Simulation summary

## CaMgPd2Si2 (P-3m1)
r2SCAN results
atomic volume: 18.2 A^3/atom

## NbRh (Cmmm)
HSE06 results
theoretical VBM–CBM gap: 0.00 eV
lab value: NbRh (phase not stated): band gap 0 eV (a metal, no gap)

## Co2Cr (Immm, orthorhombic)
PET-OMat-S (machine-learned potential) results
frequency of the lowest Γ-point optical mode (negative values denote imaginary frequencies): 162.5 cm⁻¹

## B1 OZn, +1% uniaxial strain along [001], other dimensions held
HSE06 results
remark: without LO-TO splitting
highest phonon wavenumber at q = 0 (without LO–TO splitting): 237 cm⁻¹
lab value: unstrained OZn (P63mc): highest zone-centre phonon 551.7 cm⁻¹ (single crystal, 10 K, inelastic neutron scattering)

## Br5ClCs2Ru (I4mm, tetragonal)
mBEEF results
atomic volume: 36.4 A^3/atom

## AgCNS (Pnnm, orthorhombic), -0.75% biaxial strain in the (001) plane
DD-RSH-CAM results
theoretical VBM–CBM gap: 4.97 eV
lab value: AgCNS (C2/c): band gap 3.4 eV (powder, nanostructure, diffuse reflectance)

## CuIrMg4 (P4/mmm, tetragonal), on the lattice of IrCuIn4
PBEsol results
D(E) averaged from about 0.2 eV below to about 0.2 eV above EF: 0.344 states/eV per atom
Drude ħω_p (rms average over x, y and z): 5.321 eV
Drude ħω_p (ab-plane component): 5.354 eV
Drude plasma energy ħω_p along the c axis: 5.253 eV
ρ0λ averaged over transport directions: 14.59 10⁻¹⁶ Ω m²
product of resistivity and electron mean free path in the ab plane: 14.56 10⁻¹⁶ Ω m²

## CuPdAg4 (Pmmm)
r2SCAN results
remark: without LO-TO splitting
highest phonon wavenumber at q = 0 (without LO–TO splitting): 187 cm⁻¹

## LiCdInSe3 (Cm), +2.4% biaxial strain in the (001) plane
r2SCAN results
E_strain: 5.061 meV/atom
avg. in-plane stress (+ = tension): 1.227 GPa

## CCuLa2Ru (P4/mmm, tetragonal)
HSE06 results
atomic volume: 21.7 A^3/atom

## AlPtRuTi (P4mm, tetragonal)
PBEsol results
compression modulus: 218 GPa

## Hg3Mg2STe4 (R3m, rhombohedral)
PBEsol results
Voigt–Reuss–Hill shear modulus: 11.98 GPa
Young's modulus (Voigt–Reuss–Hill average): 32.74 GPa
elastic modulus C11: 61.06 GPa
elastic modulus C12: 32.89 GPa
elastic modulus C13: 28.61 GPa
elastic modulus C33: 65.35 GPa

## TeYZr (P4/nmm, tetragonal)
r2SCAN results
electrical resistivity at 300 K: 21.2 micro-ohm cm

## zinc-blende GaP (F-43m, cubic)
LDA results
theoretical VBM–CBM gap: 1.47 eV
lab value: band gap 2.24 eV (p-type)

## AsCdSbSn (R3m, rhombohedral)
r2SCAN results
D(E) averaged from about 0.2 eV below to about 0.2 eV above EF: 0.037 states/eV per atom

## CHf2Pb MAX phase, -0.75% biaxial strain in the (0001) plane
PET-MAD-S 1.6 (machine-learned potential) results
remark: without LO-TO splitting
highest phonon wavenumber at q = 0 (without LO–TO splitting): 581 cm⁻¹

## AlLu2Si2 (Immm, orthorhombic)
WC results
remark: doubtful: it includes the strain energy of another functional's geometry
E_form: -0.73 eV/atom

## B2 MnNi, +1.6% uniaxial strain along [110], other dimensions held
rSCAN results
magnetization M: 2.41 μ_B/atom

## TiWNi2Zn2 (P-3m1)
PBEsol results
electrical resistivity at 300 K: 27.0 micro-ohm cm

## CaIr2Ti2 (I4/mmm, tetragonal)
r²SCAN+SOC results
D(E) averaged from about 0.2 eV below to about 0.2 eV above EF: 0.683 states/eV per atom

## C3N3TaTi5 (P4mm, tetragonal)
PBEsol results
E_form: -1.38 eV/atom

## AlGaV2O8 (Cm)
HSE06+BSE results
binding energy E_bind of the lowest momentum-direct exciton: 1.135 eV
optical gap (lowest bright exciton): 3.018 eV
index of refraction at 589 nm (excitons included): 2.369

## AlIrMnTa (F-43m, cubic), +1.5% uniaxial strain along [111], other dimensions held
PBEsol results
remark: without LO-TO splitting
highest phonon wavenumber at q = 0 (without LO–TO splitting): 314 cm⁻¹

## Ga2Al3Bi5 (I-4m2)
LDA results
atomic volume: 31.1 A^3/atom

## AlB2GaInN5 (Cm, monoclinic)
r2SCAN results
density ρ: 5.338 g/cm³
average nearest-neighbor distance ⟨dNN⟩: 1.712 angstrom
unit-cell parameter a: 15.49 angstrom
b-axis length: 2.948 angstrom
unit cell dimension c: 4.299 angstrom
∠(a, c) of the conventional cell: 106.0 deg

## Cu2MgS4Si (I-42m, tetragonal), +1.5% biaxial strain in the (001) plane
r²SCAN+D3(BJ) results
frequency of the lowest Γ-point optical mode (negative values denote imaginary frequencies): 87.96 cm⁻¹
ε∞ (isotropic average): 6.077
long-wavelength index of refraction (isotropic average): 2.465
ne − no: 0.053

## CGe3Ta (Pm-3m, cubic)
r2SCAN results
unit-cell parameter a: 4.237 angstrom
density ρ: 8.972 g/cm³
average nearest-neighbor distance ⟨dNN⟩: 2.294 angstrom
avg. distance from Ge to its 2 NNs: 2.118 angstrom

## F6GaRh (R-3, rhombohedral)
r²SCAN+SOC results
theoretical minimum direct energy gap: 2.213 eV

## CuPtRh2 (Cmmm, orthorhombic)
PBEsol results
E_form: 0.04 eV/atom

## C3GeSi4 (P-43m, cubic), -1.6% biaxial strain in the (001) plane
r2SCAN results
density ρ: 3.704 g/cm³
average nearest-neighbor distance ⟨dNN⟩: 1.979 angstrom
shortest C–X distance (X in the first shell): 1.949 angstrom
maximum distance from C to its first-shell neighbors: 1.956 angstrom
lattice strain perpendicular to the (001) planes: 1.087 %

## anti-NiAs-type NNb, +1.6% uniaxial strain along [0001]
PBEsol results
theoretical VBM–CBM gap: 0.00 eV
lab value: unstrained NNb (δ, cubic, Fm-3m): band gap 0 eV (a metal, no gap)

## CNi3Ta8 (P422, tetragonal), on the lattice of Ta8Si3C
r2SCAN results
average nearest-neighbor distance ⟨dNN⟩: 2.521 angstrom
mean Ni-site bond distance (CN = 10): 2.594 angstrom